Simulation summary

compound; space group; system; theory; remark; result; lab value
orthorhombic Nb3AlCN3; #25; -; LAK; doubtful: it includes the strain energy of another functional's geometry; formation energy -0.87 eV per atom; -
monoclinic ordered Mg0.5Zn0.5WO4; #3; neutral Mg-on-W antisite defect (Mg_W) (site 1 of 2), supercell of 24 atoms; PBEsol; -; "mean outward shift of the defect site's first shell of neighbours 0.121 Å; largest shift of a host atom 0.180 Å"; -
Si-I(110) surface; -; H-terminated 11.5 Å slab; WC; -; electron affinity 3.80 eV; -
monoclinic ordered Mg0.6Zn0.4O; #12; -; LDA; -; "lattice constant a 9.828 Å; lattice constant b 2.964 Å; lattice constant c 7.243 Å"; -
BN; -; free-standing 2D crystal; revPBE+D3(BJ); -; ionization energy 5.71 eV; -
cubic ReSTe(001) surface; #216; slab thickness = 10.0 Å; r2SCAN; -; "mean distance to the nearest neighbour 2.462 Å; distance between the film's outermost nuclei 8.209 Å; shortest distance between two atoms 2.273 Å"; -
ilmenite CdTiO3; R-3; -; MACE-MPA-0+D3(BJ) (machine-learned potential); -; volume 12.0 Å³ per atom; volume 11.85 Å³/atom (diffraction)
Hf7TiC4N4; Pmm2; Zr substituting for Hf (site 5 of 5), 1 in 14; WC; -; density of states within about 0.4 eV of the Fermi level 0.195 states/eV per atom; -